{"formula": "wurtzite aluminum arsenide", "sg": "P63mc, No. 186", "case": "(11-20)-oriented surface, 8.0 Å thick film", "xc": "RPBE", "remark": "doubtful: it includes the strain energy of another functional's geometry", "surface energy σ [J/m2]": 0.56}
{"formula": "hexagonal diamond silicon", "sg": "P63/mmc, No. 194", "case": "(0001)-oriented surface, H-capped slab of thickness 12.7 Å", "xc": "HSE06@PBE", "calculated VBM–CBM gap [eV]": 1.33, "experiment": "bulk Si (4-layer polytype, P63/mmc): band gap 1.2 eV (optical transmission)"}
{"formula": "chalcopyrite copper aluminium diselenide", "sg": "I-42d, No. 122", "xc": "MS2", "calculated VBM–CBM gap [eV]": 1.51, "experiment": "band gap 2.7 eV (chalcopyrite, 298 K)"}
{"formula": "Hf5CN4", "sg": "R-3m, No. 166", "case": "neutral H interstitial, supercell of 30 atoms", "xc": "DFT (PBE)", "density of states within about 0.4 eV of the Fermi energy [states/eV per atom]": 0.250}